We ran GGA-PBEsol on GaLi2BO4 (C2/m) and found that its average B-site bond length (6 nearest neighbors) is 2.224 Å.
We ran GGA-PBE on SnNi6GeSi (P-6) and found that its volume is 12.9 Å³ per atom.
When rubidium tetrachloroplatinate (P4/mmm) is calculated with HSE06@PBE, the calculated E_g (direct) is 3.519 eV.
When antimony(III) oxide (Fdd2) is calculated with GGA-PBE (remark: doubtful), the average nearest-neighbour interatomic distance is 1.977 Å, the lattice parameter a is 9.577 Å and the b is 22.29 Å.
We ran GGA-PBEsol on PbCl2-type barium bromide and found that its volumetric mass density is 5.024 g cm⁻³, its average nearest-neighbour interatomic distance is 3.237 Å, its lattice parameter a is 8.155 Å, its b is 4.899 Å, its c-axis length is 9.831 Å and its average Br-site bond length (first coordination sphere) is 3.555 Å. As measured, BaBr2 (Pnma) has a density of 4.78 g/cm³ (orthorhombic) and a = 8.276, b = 4.956, c = 9.919 Å (quoted from Brackett et al., on the paper's own axes).
When MgZn3SnO6 (R3m) is calculated with GGA-PBE, the lattice parameter a is 3.383 Å, the c-axis length is 40.99 Å, the volumetric mass density is 5.335 g cm⁻³, the average nearest-neighbour interatomic distance is 2.023 Å, the shortest Zn–neighbor distance in the first coordination shell is 2.009 Å and the longest Zn bond length in the first coordination shell is 2.291 Å.
We ran vdW-DF-cx on Ni2TiSrP2 (R3m) and found that its formation energy from the elements is -0.79 eV atom⁻¹.
We ran DFT-LDA on TaMoS4 (P-6m2) and found that its average DOS within approximately ±0.2 eV of the Fermi level is 0.406 states/eV per atom, its polycrystalline shear modulus in the Voigt-Reuss-Hill approximation is 41.20 GPa, its E_Hill is 102.8 GPa, its c11 is 226.7 GPa, its c12 is 67.66 GPa and its c13 is 12.10 GPa.
We ran rigid-ion Morse (force field) on Sn2CaBaO6 (Fm-3m) and found that its polycrystalline shear modulus in the Voigt-Reuss-Hill approximation is 93.44 GPa, its E_Hill is 233.6 GPa, its c11 is 286.9 GPa, its c12 is 90.37 GPa, its c44 is 90.36 GPa and its VRH Poisson's ratio is 0.250.
When YAlO3 (I4/mcm) is calculated with GGA-PBE, the lowest zone-center optical phonon frequency (negative if imaginary) is -180.7 1/cm.
When Li2SbNbO6 (R3) is calculated with PET-OMat-S (machine-learned potential), the volume is 10.8 Å³ per atom.
We ran PET-OMAD-S (machine-learned potential) on Al6P5N (P31m) (remark: without LO-TO splitting) and found that its top zone-centre optical mode is 593 1/cm.
We ran GGA-PBEsol on HgZnSe2 (P3m1) (+2% uniaxial strain along [0001]) (remark: without LO-TO splitting) and found that its top zone-centre optical mode is 199 1/cm.
We ran GGA-PBE on FeCdMg2O4 (P4/mmm) (at 7.5 GPa) and found that its net spin moment is 0.37 Bohr magnetons per atom.
We ran PET-OMat-S (machine-learned potential) on orthorhombic magnesium silicon nitride (Pna21) (remark: without LO-TO splitting) and found that its top zone-centre optical mode is 933 1/cm. Experimentally, it has a highest zone-centre phonon of 1026 cm⁻¹ (wurtzite-derived orthorhombic, powder, Raman).
We ran HSE03 on BiSbSeTe2 (C2/m) (C2/m order with 56% unlike pairs) (remark: doubtful: the gap is so narrow that the bands may be crossed or inverted) and found that its calculated band gap E_g is 0.05 eV.